Simulation summary

CdO6TaV(010) surface (Cm), slab thickness = 7.4 Å by PBEsol => ionization energy 6.82 eV
GeSiSn(100) surface (Ima2), 4.1 Å layer with hydrogen surface passivation by PBEsol => ionization energy 4.90 eV
InAl2P2As (Imm2), (100) surface, 4.0 Å film by PBE+D3(BJ) => ionization energy 5.66 eV
Al2CS (R3m), (11-20) surface, 8.6 Å film by PBE0@PBE => ionization energy 5.54 eV
CdS, (110) thin film, thickness ≈ 10 Å, Te substituted for the outermost S by LAK => ionization energy 5.06 eV
MoSe4W (Pmma), two-dimensional crystal, 2L by vdW-DF-cx => ionization energy 5.13 eV
PdF4 (I41md), (100) surface, 6.6 Å film by PBEsol => ionization energy 8.87 eV
BiSb3Te6, two-dimensional crystal by LDA => ionization energy 5.28 eV
Na3PS4(001) surface (I-43m), slab thickness = 10.4 Å by PBE+D3(BJ) => ionization energy 5.76 eV
diamond-cubic Ge(111) surface (Fd-3m), 13.0 Å layer with hydrogen surface passivation by LDA => ionization energy 4.51 eV
orthorhombic GeSe, two-dimensional crystal, 3L by HSE06@PBE => ionization energy 4.82 eV; vs observed: GeSe (orthorhombic (GeS-type, Pnma)): ionisation energy 5.47 eV (photoemission)
Bi2Sb2SeTe5, sheet by LDA => ionization energy 5.43 eV
SSeW (Imm2), two-dimensional crystal, 2L by PBE+D3(BJ) => ionization energy 5.05 eV
InN5Sc3Y(010) surface (Imm2), slab thickness = 4.6 Å by r²SCAN => ionization energy 3.81 eV
In4SSe2Te (Cm), two-dimensional crystal, 1-layer slab by r²SCAN+D3(BJ) (remark: doubtful) => ionization energy 5.83 eV
O8PbSn3(010) surface (Cmmm), slab thickness = 6.8 Å by PBEsol => ionization energy 7.66 eV
brucite-type H2O2Zn, two-dimensional crystal, 4L by HSE06@PBE => ionization energy 5.34 eV
CdS2Zn(11-20) surface (R3m), slab thickness = 5.9 Å by PBE => ionization energy 5.92 eV
MoS2Te2W, two-dimensional crystal, biaxially strained in-plane by +2.4% by LDA => ionization energy 5.38 eV
wurtzite GaN (P63mc), (10-10) surface, 5.6 Å film by HSE06@PBE => ionization energy 6.58 eV; vs observed: GaN (P63mc): ionisation energy 7.5 eV (p-type; sum of electron affinity and band gap)
Mg3O4Zn(110) surface (P4/mmm), slab thickness = 4.2 Å by PBE => ionization energy 4.93 eV
InSb3Se3Te3, two-dimensional crystal by PBEsol (remark: doubtful) => ionization energy 5.34 eV
Cd2SeTe (P3m1), (11-20) surface, 8.9 Å film by PBE => ionization energy 5.35 eV
2H-MoTe2 (P6_3/mmc), two-dimensional crystal, 1-layer slab by rSCAN => ionization energy 5.06 eV; vs observed: MoTe2 (P63/mmc): ionisation energy 4.9 eV ((0001) face, photoemission)